{"formula": "CsLaCdTe3", "sg": "Cmcm, No. 63", "case": "+1.5% strain applied along the [100] axis", "expt.": "unstrained CsLaCdTe3 (Cmcm): volume = 39.28 Å³/atom (293 K, diffraction)", "xc": "PBEsol", "volume [Å³ per atom]": 38.9}
{"formula": "C6H9FO4", "sg": "P2_12_12_1, No. 19", "case": "4 GPa", "expt.": "C6H9FO4 (P212121) at ambient pressure: volume = 8.98 Å³/atom (150 K, diffraction)", "xc": "rVV10", "volume [Å³ per atom]": 7.4}
{"formula": "H8TiN2F6", "sg": "P-3m1", "case": "at 3 GPa", "expt.": "H8TiN2F6 (P-3m1) at ambient pressure: volume = 8.39 Å³/atom (diffraction)", "xc": "vdW-DF2", "volume [Å³ per atom]": 8.1}
{"formula": "C5H10N2O7P2", "sg": "P-1", "case": "at 4 GPa", "expt.": "C5H10N2O7P2 (P-1) at ambient pressure: volume = 9.14 Å³/atom (298 K, diffraction)", "xc": "r2SCAN+D3(BJ)", "volume [Å³ per atom]": 7.9}